Calculated properties

formula, symmetry, case, measured, method, remark, result
Heusler ZrNi2In, Fm-3m, -, -, PBEsol+DMFT, -, largest paramagnetic-state d-shell local moment at long times 0.113 μB; largest equal-time local magnetic moment of any d shell 1.004 μB; mass enhancement factor 1.309
Sn3HfCd4O12, "P-1, #2", -, -, hybrid DFT (HSE06), doubtful: it includes the strain energy of another functional's geometry, formation energy referenced to the Pnma phases of CdSnO3 and CdHfO3 -3.442 meV per atom
MoTaN, "P4/nmm, #129", "substitutional cadmium impurity at the tantalum site, substituted fraction x = 1/8", -, optB88-vdW, -, D(E) averaged from about 0.4 eV below to about 0.4 eV above EF 0.295 states/eV per atom
ZnNbSc2, "P4/mmm, #123", "substitutional titanium impurity at the niobium site, substituted fraction x = 1/8", -, DFT (PBEsol), "doubtful: the average over energy may be far from the value at the Fermi level itself, and can even change the other way", D(E) averaged from about 0.4 eV below to about 0.4 eV above EF 0.935 states/eV per atom
Ga3RuCa2, "P63/mmc, #194", -, -, DFT (r2SCAN), -, formation energy per atom -0.52 eV/atom
Hg4MgSTe4, "Imm2, #44", "neutral sulfur monovacancy, cell size N_atoms = 50", -, r²SCAN+D4, -, theoretical largest eigenvalue gap in the neighborhood of the Fermi level 0.494 eV; theoretical energy gap between occupied and unoccupied states 0.494 eV
ZnMnCs2F6, "Fm-3m, #225", "substitutional indium impurity at the zinc site, substituted fraction x = 1/4", -, hybrid DFT (HSE06), -, theoretical largest eigenvalue gap in the neighborhood of the Fermi level 1.696 eV; theoretical energy gap between occupied and unoccupied states 1.338 eV; total spin moment ms of the cell 19 μB; largest local spin magnetic moment μ_spin 4.651 μB
Ni3CrTe4, "P-43m, #215", "neutral tellurium monovacancy, cell size N_atoms = 32", -, BLYP, doubtful, total spin moment ms of the cell 0.026 μB
Zn5Ir6Ge, "Cmmm, #65", "(010) facet, 12.7-Å-thick slab", -, DFT (r2SCAN), -, surface energy γ 2.00 J/m^2
Fe4MoHf, "F-43m, #216", "substitutional zirconium impurity at the hafnium site, substituted fraction x = 1/4", -, PBEsol+DMFT, -, largest paramagnetic-state d-shell local moment at long times 1.004 μB; largest equal-time local magnetic moment of any d shell 2.075 μB
PdRh2Si2, "P4/mbm, #127", "neutral palladium monovacancy, 30-atom supercell, elemental reference states", -, hybrid DFT (HSE06), doubtful: it includes the strain energy of another functional's geometry, energy of formation 1.47 eV
Al4GaIn3Sb7As, "Pm, #6", -, -, hybrid DFT (HSE06), -, formation energy per atom -0.27 eV/atom
zirconium germanate, "I41/a, #88", -, volume = 10.41 Å³/atom (diffraction), rigid-ion Morse (force field), -, V/N 10.5 Å³/atom
YAg2In, Fm-3m, "(110) surface, 4.9 Å film", -, DFT (PBEsol), -, D(E) averaged from about 0.2 eV below to about 0.2 eV above EF 0.524 states/eV per atom
GaInYLa, "F-43m, #216", "(110) facet, 10.5-Å-thick slab", -, DFT (r2SCAN), -, workfunction 3.19 eV
ZnCd2Te3, Cmc21, -, -, hybrid DFT (HSE06), -, directionally averaged hole effective mass (harmonic mean) 0.275 m_0
Hg3BeS4, "I-42m, #121", "(100) facet, 8.4-Å-thick slab", -, N12, doubtful: it includes the strain energy of another functional's geometry, surface energy γ 0.45 J/m^2
TiPt4Se8Te2, P3m1, "neutral Se-on-Pt antisite (site 3 of 4), 45-atom cell, from the pure elements", -, rVV10, -, energy of formation 1.60 eV
NiFe2Mn, "P3m1, #156", "(11-20) facet, 6.1-Å-thick slab", -, hybrid DFT (HSE06), -, D(E) averaged from about 0.2 eV below to about 0.2 eV above EF 0.277 states/eV per atom; spin polarisation in the vicinity of the Fermi level -12.26 %; largest local spin magnetic moment μ_spin 4.336 μB
CuO, P42/mmc, "Ag substituting for Cu, 1 in 16", -, DFT (r2SCAN), -, substitution energy 1.07 eV
gamma′-AlPt3, -, -, -, DFT (PBEsol), -, D(E) averaged from about 0.4 eV below to about 0.4 eV above EF 0.591 states/eV per atom
ZnAuRh2Ba4, "P-6m2, #187", "(11-20) facet, 11.3-Å-thick slab", -, DFT (r2SCAN), -, D(E) averaged from about 0.2 eV below to about 0.2 eV above EF 0.625 states/eV per atom
YScSe2O6F2, Pm, -, -, hybrid DFT (HSE06), -, volumetric mass density 3.784 g/cm^3; ⟨dNN⟩ 1.834 Å; lattice parameter along the a axis 4.266 Å; length of lattice vector b 6.843 Å; c lattice constant 6.423 Å; conventional unit-cell parameter β 94.85 degrees
Pt2Sn5, R-3m, "(10-11) surface, 3.9 Å film", -, DFT (r2SCAN), -, workfunction 4.40 eV
NbVO4, "C2/c, #15", "(010) facet, 10.0-Å-thick slab", -, DFT (PBEsol), -, D(E) averaged from about 0.2 eV below to about 0.2 eV above EF 0.599 states/eV per atom; spin polarisation in the vicinity of the Fermi level 94.11 %; largest local spin magnetic moment μ_spin 1.413 μB
β-antimony tetroxide, "C2/c, #15", "(001) facet, 3.9-Å-thick slab", -, DFT (r2SCAN), -, workfunction 6.27 eV
Al2Ir3Mo, "P4/mmm, #123", "(110) facet, 6.1-Å-thick slab", -, vdW-DF3-opt1, -, theoretical band-gap energy 0.00 eV
Ti6N, "P-31m, #162", -, -, DFT (PBEsol), -, V/N 14.9 Å³/atom
magnesium aluminate, "R3m, #160", -, -, DD-RSH-CAM, -, theoretical band-gap energy 8.74 eV
AgRu5Sc6, "Immm, #71", "(001) facet, 13.5-Å-thick slab", -, DFT (PBEsol), -, surface energy γ 2.18 J/m^2
SnAl4Au3Y2, "C222, #21", "substitutional gallium impurity at the aluminum site (site 1 of 3), substituted fraction x = 1/12", -, BEEF-vdW, -, D(E) averaged from about 0.4 eV below to about 0.4 eV above EF 0.321 states/eV per atom
D022 tantalum trialuminide, -, "substitutional gold impurity at the aluminum site (site 1 of 2), substituted fraction x = 1/27", -, PET-OMAD-S (machine-learned potential), -, substitution energy 0.32 eV